Calculated properties

| Formula | Symmetry | System | lab value | Method | Result |
|---|---|---|---|---|---|
| wurtzite InSb | P63mc | - | InSb (F-43m): thermal conductivity 20 W/(m K) (300 K); InSb (sphalerite, F-43m): thermal conductivity 16 W/(m K) (300 K); InSb (zincblende, F-43m): thermal conductivity 18 W/(m K) (298 K) | DFT (r2SCAN) | minimum optical phonon frequency ω_min at the Γ point (imaginary modes negative) 31.52 cm^-1; directionally averaged lattice thermal conductivity κ_L at 300 K 13.06 W/m-K; κ_lat ⊥ c at 300 K 12.87 W/m-K; κ_ph ∥ c at 300 K 13.44 W/m-K; orientation-averaged phonon thermal conductivity at 300 K for isotopically pure material 13.12 W/m-K |
| ZnS | R3m | +4.5% biaxial strain in the (0001) plane | unstrained ZnS (sphalerite, F-43m): band gap 3.7 eV (0 K) | r2SCAN+D3(BJ)-ATM | calculated VBM–CBM gap 2.33 eV |
| TiAg | Pmma, No. 51 | - | - | DFT (LDA) | net magnetization 0.22 μB per atom |
| ZnTeO4 | P2/c, No. 13 | under biaxial strain of +3.6% in the (010) plane, other dimensions fixed | - | MACE-MPA-0 (machine-learned potential) | minimum optical phonon frequency ω_min at the Γ point (imaginary modes negative) 66.25 cm^-1 |